Calculated properties

At the PET-OMAD-S (machine-learned potential) level, InGaAlN3 (Cm) shows a compression modulus of 167 GPa. According to HSE06, Pb4Hg2Se5Te (P-3m1) (remark: doubtful: it includes the strain energy of another functional's geometry) has a ΔE_f of -0.43 eV/atom. According to LDA, TiGeO4 (Cmmm) (at 15 GPa) has an atomic volume of 9.2 Å³/atom. At the HSE06 level, TaAu2 (I4/mmm) (at the lattice parameters of HfAu2) shows a computed band gap of 0.00 eV. According to MS1, ordered Zr0.5Ti0.5Al3 (P-6m2) has an electronic DOS in a window of about ±0.2 eV centered on the Fermi energy of 0.521 states/eV per atom. According to rev-vdW-DF2, Cs3Ag2Cl2Br3 (I4/mmm) has an atomic volume of 37.4 Å³/atom. According to PBEsol, Y2Se3 (C2/m) has a modulus of rigidity (Hill average) of 28.79 GPa, an aggregate Young's modulus Y (VRH) of 70.89 GPa, a Hill-averaged Poisson ratio of 0.231, a v_L (polycrystal) of 4.074 km s⁻¹ and a polycrystalline transverse sound velocity of 2.409 km s⁻¹. According to TASK, Ti2VSi3 (Amm2) (-1.6% biaxial strain in the (100) plane) has an electronic DOS in a window of about ±0.2 eV centered on the Fermi energy of 0.456 states/eV per atom. According to LDA, Ni6Ga4AlTl (I4/mmm) has an electronic DOS in a window of about ±0.4 eV centered on the Fermi energy of 0.439 states/eV per atom. At the r2SCAN+D3(BJ) level, P4Se3O4 (Amm2) shows a computed band gap of 0.00 eV. According to r2SCAN, MgGaN (P4/nmm) has an electronic DOS in a window of about ±0.4 eV centered on the Fermi energy of 0.067 states/eV per atom. At the PBEsol level, Na2Li2CaP2 (R-3m) shows a ΔE_f of -0.69 eV/atom. At the r2SCAN level, Li2MgCdBiSb (Pmm2) (under +5.4% shear between [001] and [100]) (remark: without LO-TO splitting) shows an ω_max(Γ) of 314 cm-1. According to r2SCAN, Sr3MgO (Pm-3m) has an electronic DOS in a window of about ±0.4 eV centered on the Fermi energy of 0.644 states/eV per atom and a maximum zone-centre vibrational frequency of the computational cell of 201.0 cm-1. At the LDA level, purple plague (AuAl2) (remark: without LO-TO splitting) shows an ω_max(Γ) of 270 cm-1. According to r2SCAN, TiGeSi (P4/mmm) has a D_calc of 5.448 g/cm^3, a mean nearest-neighbour distance of 2.677 angstrom, a unit-cell parameter a of 3.274 angstrom, a cell length c of 8.451 angstrom and an average distance from the Ti site to its 10 nearest neighbors of 2.733 angstrom. At the r2SCAN+D3(BJ) level, HfSn2S4Se2 (Cm) ((001) in-plane biaxial strain of +2.4%) shows a unit-cell parameter a of 19.80 angstrom, a b of 3.787 angstrom, a cell length c of 5.963 angstrom, a D_calc of 5.216 g/cm^3, a mean nearest-neighbour distance of 2.589 angstrom and a smallest first-neighbour distance of sulfur of 2.531 angstrom. According to LAK, CsKTeBr4I2 (I-4m2) has an average electron effective mass of 0.35 m_0. At the r2SCAN level, La2ZrScGe2 (Immm) shows an electronic DOS in a window of about ±0.2 eV centered on the Fermi energy of 1.255 states/eV per atom. As measured, HfGeO4 (I41/a) has a volume of 10.34 Å³/atom (diffraction). At the PBEsol level, HfGeO4 (C2221) shows an atomic volume of 25.1 Å³/atom. According to LDA (VWN), YNi4Cu (F-43m) has an electronic DOS in a window of about ±0.2 eV centered on the Fermi energy of 1.089 states/eV per atom. At the r2SCAN+SOC level, LiCaRuGa3 (R3m) ((0001) in-plane biaxial strain of -1.5%) shows an atomic volume of 17.2 Å³/atom. At the HSE12s level, AlGaTe3 (Cc) ((100) in-plane biaxial strain of +2%) shows a computed lowest direct band-gap energy E_dir of 1.368 eV, an energy difference ΔE with respect to the unstrained lattice of 4.179 meV atom⁻¹ and an average in-plane stress (σ_xx + σ_yy)/2 (tensile > 0) of 0.973 GPa. Experiment gives Zn2SiO4 (R-3) at ambient pressure a refractive index of 1.72. Experiment gives Zn2SiO4 (rhombohedral, R-3) at ambient pressure a size of the birefringence of 0.02. At the r2SCAN level, Zn2SiO4 phase II (under an applied pressure of 9 GPa) shows a lowest q = 0 optical phonon frequency ν_opt (minus sign if imaginary) of 83.21 cm-1, a mean high-frequency relative permittivity of 3.213, a static refractive index n(0) averaged over directions of 1.793 and a double refraction (n_e − n_o) of -0.020.